KHgSbS3 (C2/c): theory against experiment

Volume
- calculated, r2SCAN+rVV10: 26.41 Å³/atom
- calculated, r2SCAN: 27.67 Å³/atom
- experiment: 26.51 Å³/atom (diffraction)